C6H4N6 (P21/c): theory against experiment

### Volume
| source | value | notes |
|---|---|---|
| r2SCAN+rVV10 | 10.64 Å³/atom | calculated |
| lab | 11.14 Å³/atom | 100 K, diffraction |